First-principles data

## Cu3S3SeV in #160, +2.25% biaxial strain in the (0001) plane
WC results
theoretical Eg (direct): 1.285 eV

## BaO6SrZr2 in #225, +1.6% biaxial strain in the (111) plane, other dimensions held
PBEsol results
average in-plane normal stress (+ tensile, − compressive): 5.684 GPa

## rhombohedral Bi2Se3 in R-3m
revPBE+D3(BJ) results
volume per atom: 27.4 A^3/atom
measured: volume 28.38 Å³/atom (diffraction)

## Ba2SrO3 in P-3m1
rigid-ion Morse (force field) results
K0: 63 GPa

## perovskite-type rubidium niobate in #38, +2% biaxial strain in the (001) plane
PBEsol results
largest Nb–ligand distance in the first coordination shell: 2.271 Å
strain perpendicular to the (001) plane: -0.952 %

## BiCl4Li, atomically thin sheet, +0.75% biaxial strain in its plane
PBE results
remark: doubtful: the result may have an error that comes from the set-up or the analysis
largest Cl–ligand distance in the first coordination shell: 2.789 Å

## rock-salt hafnium(III) nitride in #225
MACE-MPA-0 (machine-learned potential) results
K0: 283 GPa
measured: bulk modulus 306 GPa (rock salt)

## Br6K2Pb in #128
LAK results
remark: doubtful
mh* (harmonic average over directions): 1.349 m₀

## α-lithium aluminium oxide, +2.4% uniaxial strain along [1-100], other dimensions held
HSE06@PBE results
theoretical Eg (direct): 7.678 eV

## Co2NiSi6 in I4/mmm, -2% uniaxial strain along [100]
PBE results
unit cell dimension c: 16.35 Å
crystal density: 4.956 g/cm3
mean nearest-neighbour distance: 2.304 Å
minimum distance from Si to its nearest neighbors: 2.289 Å
largest Si–ligand distance in the first coordination shell: 2.348 Å
⟨ε⊥⟩: 0.660 %

## Hf2MgO5 in #63, -2.4% uniaxial strain along [010], other dimensions held
PBEsol results
strain energy: 7.066 meV atom⁻¹
uniaxial normal stress (compression negative): -6.919 GPa

## NbO8TiV2 in #6
HSE06 results
magnetic moment: 0.25 μ_B/atom

## titanium(IV) oxide in #152, -1% uniaxial strain along [0001]
PBE results
lattice parameter a: 5.776 Å
unit cell dimension c: 6.256 Å
crystal density: 2.201 g/cm3
mean nearest-neighbour distance: 1.820 Å
minimum distance from O to its nearest neighbors: 1.820 Å
largest O–ligand distance in the first coordination shell: 1.820 Å
measured: unstrained TiO2 (phase not stated): density 4.26 g/cm³

## cubic perovskite caesium cadmium fluoride in #221, +1.2% uniaxial strain along [001]
PBE+D3 results
strain energy: 0.564 meV atom⁻¹
uniaxial normal stress (compression negative): 0.885 GPa

## elemental sulfur in #152
PBEsol results
G_Hill: 6.80 GPa
Young's modulus (Voigt–Reuss–Hill average): 17.09 GPa
C11: 6.93 GPa
C12: 2.58 GPa
C13: 7.04 GPa
measured: S (Fddd): Young's modulus 19.5 GPa; S (amorphous, glassy): shear modulus 2.1 GPa (273 K)

## ScAlO3 in C2/m, -1.6% biaxial strain in the (001) plane
PBEsol results
low-frequency dielectric constant: 11.6